First-principles data

* ordered Hg0.5Zn0.5Se [P3m1], in the HgZnS2 lattice: PBEsol (remark: doubtful: the gap is so narrow that the bands may be crossed or inverted) computed energy gap 0.1 eV
* Hf4CSb4 [I4/mmm]: PBE+rVV10L (remark: doubtful: it includes the strain energy of another functional's geometry) formation enthalpy 0.2 eV per atom
* AlN [F-43m]: HSE06@PBE computed minimum direct energy gap 5.337 eV; vs lab value: AlN (F-43m): smallest direct gap = 5.93 eV (film, spectroscopic ellipsometry)
* ordered Ge0.5Si0.5O2 [Cmmm], -1% axial strain in the [001] direction: PBEsol unit-cell parameter a 6.107 Å, lattice parameter b 6.157 Å, cell length c 2.767 Å, mass density 5.258 g/cm3, mean nearest-neighbor separation 1.812 Å, shortest O nearest-neighbour distance 1.796 Å
* Pb3SnTi2O9 [P4mm]: LAK (remark: doubtful: it relaxed to a cell whose proportions differ from the given one's by over 8%) volume 14 Å³ per atom
* Hf3Nb3CrN7 [Cm]: SevenNet-0 (machine-learned potential) volume 11 Å³ per atom
* BeZr2Co5C2 [P4/mbm]: PBE net spin moment 0.0 Bohr magnetons per atom
* NaRuO2 [R-3m], -4.5% uniaxial strain along [0001]: PBE unit-cell parameter a 3.159 Å, cell length c 15.26 Å, mass density 5.894 g/cm3, mean nearest-neighbor separation 2.163 Å, shortest O nearest-neighbour distance 2.093 Å, maximum first-shell bond length around oxygen 2.093 Å; vs lab value: unstrained NaRuO2 (R-3m): a = 3.018, c = 16.493 Å (diffraction)
* ordered CdS0.5Se0.5 [R-3m]: PBEsol mass density 6.626 g/cm3, mean nearest-neighbor separation 2.743 Å, unit-cell parameter a 3.900 Å, cell length c 19.16 Å, ⟨d⟩ from the Cd site to its 6 NNs 2.761 Å
* Mg4Sb2O9 [P-3c1]: PET-MAD-S 1.6 (machine-learned potential) compression modulus 153 GPa
* ordered Mg0.25Zn0.75O [Pmm2], +0.8% axial strain in the [100] direction: PBE+U (remark: doubtful) directionally averaged hole effective mass (harmonic mean) 0.738 mₑ
* PdCoOTe [R3m]: PBEsol (remark: doubtful) ⟨d⟩ from the Te site to its 4 NNs 2.662 Å
* HfTaNb4N6 [Pm]: r2SCAN shortest Nb nearest-neighbour distance 2.186 Å, maximum first-shell bond length around niobium 2.253 Å
* ordered NbW0.5Mo0.5 [Pmm2], (001) plane strained biaxially by +2%: PBE DOS near E_F (about ±0.2 eV) 0.661 states/eV per atom, elastic strain energy 12.30 meV atom⁻¹, mean biaxial stress (tension positive) 5.795 GPa
* cubic SrSnO3 [Pm-3m], +1% uniaxial strain along [001]: rigid-ion Morse (force field) elastic strain energy 1.000 meV atom⁻¹, σ_uniaxial (tensile > 0) 2.345 GPa
* beta-Ge3N4 [P63/m]: HSE06@PBE computed energy gap 3.3 eV
* MoVN2 [P4/mmm], under 10 GPa pressure: PBEsol (remark: doubtful) DOS near E_F (about ±0.2 eV) 0.718 states/eV per atom
* CaF2 [Pmc21]: SCAN (remark: doubtful: it includes the strain energy of another functional's geometry) relative energy vs. the Pnma polymorph 174.4 meV atom⁻¹
* RuCoIrSi6 [Imm2]: PET-OMat-S (machine-learned potential) shear modulus (VRH average) 60.75 GPa, E_VRH 162.7 GPa, VRH Poisson's ratio 0.339, aggregate compressional wave velocity V_P 6.084 km/s, transverse acoustic velocity v_T in polycrystalline form 3.005 km/s, Debye temperature from elastic constants 414.0 K
* LiFePO4 [I-4], ferromagnetic: HSEsol computed energy gap 3.6 eV
* MgBr2 [P-3m1], on the lattice of MgCl2: HSE06@PBE computed minimum direct energy gap 5.971 eV
* WSn2 [P6422]: SevenNet-0 (machine-learned potential) (remark: without LO-TO splitting) top zone-centre optical mode 180 cm^-1
* BN [P-6m2]: GFN1-xTB (tight binding) volume 9 Å³ per atom; vs lab value: BN (F-43m): volume = 5.91 Å³/atom (diffraction)
* Li3AuO3 [P42/mnm]: r2SCAN computed minimum direct energy gap 2.413 eV